DFT (PBEsol) predicts that a sheet of Ca2CuO2Br2 (both in-plane lattice constants changed by +2.4%) has an electronic DOS in a window of about ±0.2 eV centered on the Fermi energy of 0.143 states/eV per atom, a total energy per atom referenced to zero strain of 12.85 meV atom⁻¹ and an average in-plane stress σ2D (+ tensile, − compressive) of 3.855 N/m.

DFT-LDA gives tetragonal Cd2SeTe (P4/mmm, tetragonal) (at 1.5 gigapascals) an electronic DOS in a window of about ±0.2 eV centered on the Fermi energy of 0.411 states/eV per atom, a Fermi-surface average of vF of 4.727 10⁵ m/s, a Hill shear modulus of 31.75 GPa, a Young's modulus E in the Hill approximation of 83.50 GPa, a second-order elastic constant C11 of 115.6 GPa and a second-order elastic constant C12 of 68.74 GPa.

DFT (PBE) predicts that trigonal WSbS3 (P3m1, trigonal) has an electronic DOS in a window of about ±0.2 eV centered on the Fermi energy of 0.539 states/eV per atom.

When FeB (Pnma) is measured, the ordered moment is 1.1 μB (for Fe, 4 K, magnetisation). PW91 predicts that FeB (Pnma) (spins ferromagnetic) has an electronic DOS in a window of about ±0.2 eV centered on the Fermi energy of 0.774 states/eV per atom, an electron spin polarization in an energy window around EF of -76.61 % and a highest spin moment of any atom of 1.179 μ_B.

WC predicts that rhombohedral TaWC2 (R-3m, rhombohedral) has an electronic DOS in a window of about ±0.2 eV centered on the Fermi energy of 0.370 states/eV per atom and a Fermi-surface average of vF of 7.493 10⁵ m/s.

TPSS predicts that fcc iridium has an electronic DOS in a window of about ±0.2 eV centered on the Fermi energy of 0.923 states/eV per atom and a Fermi-surface average of vF of 7.861 10⁵ m/s.

DFT (PBEsol) gives orthorhombic TiTa3Mo4 (Cmm2, orthorhombic) an electronic DOS in a window of about ±0.2 eV centered on the Fermi energy of 0.911 states/eV per atom.

BLYP gives a sheet of NbWTe4 (both in-plane lattice constants changed by -1.5%) an electronic DOS in a window of about ±0.2 eV centered on the Fermi energy of 0.653 states/eV per atom.

WC predicts that PdSb4 (Ccce) has an electronic DOS in a window of about ±0.2 eV centered on the Fermi energy of 0.623 states/eV per atom.

DFT (PBEsol) predicts that tetragonal TiZnGa2 (P4/mmm, tetragonal) (uniaxially strained by +1% along [001]) has an electronic DOS in a window of about ±0.2 eV centered on the Fermi energy of 0.306 states/eV per atom and a Fermi-surface average of vF of 6.355 10⁵ m/s.

DFT (r2SCAN) predicts that cubic CuSrH3 (Pm-3m, cubic) has an electronic DOS in a window of about ±0.2 eV centered on the Fermi energy of 0.041 states/eV per atom.

DFT (PBE) predicts that orthorhombic Ni2GaSb (Pmn21, orthorhombic) has an electronic DOS in a window of about ±0.2 eV centered on the Fermi energy of 0.316 states/eV per atom.

DFT-LDA predicts that hexagonal La3ScGe3 (P-6m2, hexagonal) (at 3 gigapascals) (remark: doubtful) has an electronic DOS in a window of about ±0.2 eV centered on the Fermi energy of 0.488 states/eV per atom.

DFT (PBE) predicts that orthorhombic Ti2SeS (Imm2, orthorhombic) (-0.75% (100) biaxial strain) (remark: doubtful) has an electronic DOS in a window of about ±0.2 eV centered on the Fermi energy of 0.209 states/eV per atom.

DFT (r2SCAN) predicts that cubic InGaO3 (Pm-3m, cubic) (remark: doubtful) has an electronic DOS in a window of about ±0.2 eV centered on the Fermi energy of 0.257 states/eV per atom.

DFT (PBE) gives orthorhombic TaVRe (Imma, orthorhombic) an electronic DOS in a window of about ±0.2 eV centered on the Fermi energy of 0.882 states/eV per atom.